Calculated properties

BiSbSe2Te [R3m, No. 160] (biaxial ε∥ = +0.75%, (0001) plane) was studied in revPBE+D3, where its volume equals 30 Å³/atom. Within DFT (r2SCAN), R8 Ge [R-3] (remark: doubtful: the average over energy may be far from the value at the Fermi level itself, and can even change the other way) is found to have a density of states within about 0.2 eV of the Fermi level of 0.093 states/eV per atom. Ba2SrHf3O9 [P4/mmm] was studied in PBEsol+U (remark: doubtful), where its hole mass (harmonic mean over directions) equals 1.248 m_e. In5AlN6 [Cm] (at 7.5 GPa) was studied in HSE06@PBE, where its calculated band gap equals 1.3 eV. Within PW91, VSnS4 [Cmmm, No. 65] is found to have a calculated band gap of 0.0 eV. Within r²SCAN+rVV10, Pb3SrNb2O9 [P-3m1, No. 164] is found to have a mean electron effective mass of 0.51 m_e. Within PET-OMAD-S (machine-learned potential), WAlN [P4/nmm, No. 129] is found to have a lowest optical phonon at the zone centre (negative if imaginary) of 86.38 cm⁻¹. Within DFT (r2SCAN), Ta3NbC4 [C2/m] (+1.6% uniaxial strain along [010]) is found to have a longest distance from Ta to its first shell of neighbours of 2.246 Å and a mean transverse strain of -0.371 %. Within DFT (r2SCAN), Ni3Ga2VO8 [R-3m, No. 166] is found to have a net magnetic moment of 0.5 μB/atom. Au2ZnSnO4 [P-3m1, No. 164] was studied in DFT-PBE, where its calculated band gap equals 0.0 eV. TiTaHfAl9 [Fmm2] was studied in PET-OMat-S (machine-learned potential), where its formation energy equals -0.4 eV/atom. Within DFT-PBEsol, NaLaHf2O6 [I-42m] (+2% uniaxial strain along [001], other dimensions held) is found to have a calculated smallest direct gap of 4.081 eV. Mo2SeTe3 [P3m1] (-0.75% biaxial strain in the (0001) plane) was studied in hybrid DFT (HSE06), where its calculated band gap equals 1.0 eV. TiCo2Hg [Fm-3m, No. 225] was studied in PET-OMat-S (machine-learned potential), where its formation energy equals 0.0 eV/atom. Within DFT (LDA), MgZn2O3 [Cm, No. 8] (biaxial ε∥ = +1.6%, (001) plane) (remark: doubtful) is found to have an energy relative to the unstrained cell of 3.634 meV/atom. Within DFT-PBEsol, MnFe2CoGe2 [P3m1, No. 156] is found to have a formation energy of -0.2 eV/atom. Within rigid-ion Morse (force field), TiSi2O6 [C2, No. 5] (biaxial ε∥ = -1.5%, (001) plane) is found to have an energy relative to the unstrained cell of 1.382 meV/atom and a mean in-plane stress, positive in tension of -1.081 GPa. Within DFT-PBE, rock-salt europium telluride is found to have a bulk modulus of 34 GPa. In experiments on EuTe (Fm-3m), the bulk modulus is 40 GPa (298 K). Sn2Ge2SeS2Te [Pm] (Pm order with 22% unlike pairs) was studied in MACE-MPA-0 (machine-learned potential), where its energy relative to the Pm order with 67% unlike pairs equals -4.189 meV/atom. Within DFT (LDA), FeNiO2 [C2/m] (+1% uniaxial strain along [010], other dimensions held) is found to have a net magnetic moment of 0.0 μB/atom. Within SevenNet-l3i5 (machine-learned potential), PtAgIn4 [P4/mmm, No. 123] is found to have a formation energy of -0.2 eV/atom. carobbiite (potassium fluoride) was studied in HSEsol+SOC, where its calculated smallest direct gap equals 8.176 eV. In the lab, it shows a band gap of 11.0 eV (rock-salt, approximate). Within rev-vdW-DF2, a two-dimensional (2D) nanosheet of CaH4ZnO4 (-1% equibiaxial in-plane strain) (remark: doubtful) is found to have a hole mass (harmonic mean over directions) of 1.255 m_e. Ru3Ir [R-3m, No. 166] was studied in BLYP, where its density of states within about 0.2 eV of the Fermi level equals 0.991 states/eV per atom and its mean Fermi velocity equals 6.326 10⁵ m/s. Within MACE-MPA-0 (machine-learned potential), CdHgPCl [Pmm2] (+2.4% biaxial strain in the (010) plane) is found to have a lowest optical phonon at the zone centre (negative if imaginary) of 45.32 cm⁻¹. 24R-silicon carbide (biaxial ε∥ = +2.4%, (10-10) plane) was studied in MEAM (force field), where its volume equals 11 Å³/atom. Experimentally, unstrained SiC (24-layer polytype, R3m) has a volume of 10.37 Å³/atom (diffraction). Within DFT-PBEsol, cubic BaTiO3 [Pm-3m] (+1.5% uniaxial strain along [110], other dimensions held) is found to have an energy relative to the unstrained cell of 2.631 meV/atom and a uniaxial stress, positive in tension of 4.869 GPa. Ga8SnGeO16 [P-1] (-3% biaxial strain in the (010) plane) was studied in PBEsol+D3, where its mean electron effective mass equals 0.27 m_e. Within LAK, TaTiN2 [P-6, No. 174] is found to have a density of states within about 0.4 eV of the Fermi level of 0.327 states/eV per atom. Within MACE-MPA-0 (machine-learned potential), ZnSc2O4 [Fd-3m, No. 227] (remark: without LO-TO splitting) is found to have a highest zone-center phonon frequency of 603 cm-1. SnSi3Ge4 [Amm2, No. 38] (biaxial ε∥ = +2.4%, (010) plane) was studied in hybrid DFT (HSE06), where its calculated band gap equals 0.3 eV. ScAl3O6 [R3, No. 146] was studied in SevenNet-l3i5 (machine-learned potential), where its shear modulus (Hill average) equals 111.5 GPa, its Young's modulus (Hill average) equals 284.1 GPa, its elastic constant C11 equals 386.0 GPa, its elastic constant C12 equals 162.3 GPa, its elastic constant C13 equals 112.3 GPa and its elastic constant C33 equals 345.7 GPa.